{"compound": "Ga2Cu2YBa", "space_group": "P-3m1", "method": "DFT (r2SCAN)", "near-Fermi-level density of states (DOS, window half-width ≈ 0.2 eV) [states/eV per atom]": 0.629}
{"compound": "VMoCr2N4", "space_group": "P3m1", "system": "P3m1 ordering, 9% unlike pairs", "method": "DFT (r2SCAN)", "V/N [Å^3/atom]": 8.7}
{"compound": "HfCo2NiSi5", "space_group": "P3m1", "system": "+1.6% uniaxial strain along [0001]", "method": "DFT (LDA)", "near-Fermi-level density of states (DOS, window half-width ≈ 0.2 eV) [states/eV per atom]": 0.388}
{"compound": "Sn3TiS8", "space_group": "R-3m", "system": "(11-20) in-plane biaxial strain of +1%", "method": "DFT (PBEsol)", "energy relative to the unstrained structure [meV per atom]": 0.984, "mean in-plane normal stress in the tension-positive convention [GPa]": 0.914}
{"compound": "PbTa2", "space_group": "I4/mmm", "method": "DFT (PBEsol)", "formation energy from the elements [eV atom⁻¹]": 0.30}
{"compound": "Be2ZnS3", "space_group": "Cc", "method": "optB86b-vdW", "hole effective mass (harmonic mean over directions) [m_e]": 0.477, "median optical excitation energy [eV]": 6.886}
{"compound": "PtVSe3Te", "space_group": "Pm", "method": "rev-vdW-DF2", "near-Fermi-level density of states (DOS, window half-width ≈ 0.2 eV) [states/eV per atom]": 0.441, "degree of spin polarisation around EF [%]": 57.87, "maximum local spin moment [Bohr magnetons]": 1.045}
{"compound": "K2NiF4-type VSr2O4", "measured": "volume 13.22 Å³/atom (diffraction)", "method": "DFT (r2SCAN)", "V/N [Å^3/atom]": 13.1}
{"compound": "TeOCl4", "space_group": "I4/m", "method": "rev-vdW-DF2", "V/N [Å^3/atom]": 23.7}
{"compound": "C12F8N4S2", "space_group": "C2/m", "system": "at 3 GPa", "method": "r2SCAN+D3(BJ)", "distance from F to its farthest first-shell neighbor [Å]": 1.320, "change in cell volume [%]": -12.51}
{"compound": "Rh4Cr3", "space_group": "I4/mmm", "system": "(001) in-plane biaxial strain of +3%", "method": "DFT (r2SCAN)", "remark": "doubtful", "energy relative to the unstrained structure [meV per atom]": 27.73}
{"compound": "ordered SnPbSe0.5Te1.5", "space_group": "Cmmm", "method": "PET-OMAD-S (machine-learned potential)", "V/N [Å^3/atom]": 31.1}